When BiFe$_2$AlO$_6$ (space group R3) is calculated with PBE, the average electron effective mass is 1.78 m0.
When 3C-SiC (space group F-43m) (-0.75% uniaxial strain along [110]) is calculated with WC, the average electron effective mass is 0.29 m0. In experiments on unstrained SiC (zincblende, F-43m), the electron mass is 0.31 m_e.
We ran PBE on ordered Rb$_{1.5}$K$_{1.5}$AgO (space group P$\bar{4}$m2) (remark: doubtful: the gap is so narrow that the bands may be inverted) and found that its average electron effective mass is 0.29 m0.
We ran r²SCAN on ordered SnS$_{1.75}$Se$_{0.25}$ (space group Cm) (remark: doubtful) and found that its average electron effective mass is 0.39 m0.
When cubic perovskite SrTiO$_3$ (pressure: 6 GPa) is calculated with PBE, the average electron effective mass is 0.55 m0. When SrTiO3 (Pm-3m) is measured, the electron mass is 1.8 mₑ (roughly, a density-of-states mass, at light doping, below 9 K, from the electronic specific heat, on Nb-doped single crystals).
When Lu$_4$Ag$_2$LiCuS$_8$ (space group Cm) is calculated with PBEsol+D3(BJ) (remark: doubtful), the average electron effective mass is 0.88 m0.
When brownmillerite Ba$_2$In$_2$O$_5$ is calculated with r²SCAN, the average electron effective mass is 0.28 m0.
We ran r²SCAN on CdInGaSe4 (space group I-4) (-1.5% biaxial strain in the (110) plane) and found that its average electron effective mass is 0.15 m0.
We ran PBEsol on PbSrTiSnO$_6$ (space group P4/mmm) and found that its average electron effective mass is 0.64 m0.
When CdZn$_2$S$_3$ (space group P3m1) (under uniaxial strain of -1.2% in the [1$\bar{1}$00] direction) is calculated with TPSS, the average electron effective mass is 0.16 m0.
We ran PBE on AgNO$_3$ (space group R$\bar{3}$c) (remark: doubtful) and found that its average electron effective mass is 3.22 m0.
We ran WC on ordered CdS$_{0.5}$Se$_{0.5}$ (space group R3m) (biaxial ε$_∥$ = +1%, (0001) plane) and found that its average electron effective mass is 0.07 m0.
When TiSiO$_4$ (space group P2) (biaxial ε$_∥$ = -1.5%, (001) plane) is calculated with PBEsol (remark: doubtful), the average electron effective mass is 5.15 m0.
When a sheet of Ge2TeSe (+2% uniaxial strain along a shortest lattice vector) is calculated with RPBE, the average electron effective mass is 0.12 m0.
When InGaO3 (space group R-3) is calculated with PBE, the average electron effective mass is 0.18 m0.
When LiLa2TaO6 (space group P21/c) (+1% biaxial strain in the (001) plane) is calculated with PBEsol, the average electron effective mass is 2.15 m0.
We ran PBEsol on TiO$_2$ (space group P3$_2$21) and found that its average electron effective mass is 1.17 m0. As measured, TiO2 (anatase, I41/amd) has an electron mass of 1 m_e (approximate).
When SnSi3O8 (space group Pmmm) (+2% biaxial strain in the (001) plane) is calculated with PBEsol, the average electron effective mass is 0.32 m0.
We ran TPSS on h-BN (space group P63/mmc) (-1% biaxial strain in the (0001) plane) and found that its average electron effective mass is 0.52 m0.
We ran PBEsol on Y$_2$Sc$_2$Al$_3$N$_7$ (space group R$\bar{3}$m) (remark: doubtful: the gap is so narrow that the bands may be inverted) and found that its average electron effective mass is 0.30 m0.
When BiSeBr (space group Pnma) (on the lattice of BiSeI) is calculated with LDA, the average electron effective mass is 0.29 m0.
We ran r2SCAN+D3(BJ) on CuC5N3H4S (space group P21) (at 2 GPa) (remark: doubtful) and found that its average electron effective mass is 3.71 m0.
We ran PBE+SOC on half-Heusler TiPtGe (space group F$\bar{4}$3m) ((001) biaxial strain, ε$_∥$ = +1.6%, ε$_⊥$ = 0) (remark: doubtful) and found that its average electron effective mass is 0.53 m0.
When Sr3Pb3Nb4S16 (space group C2/m) is calculated with PBE, the average electron effective mass is 0.92 m0.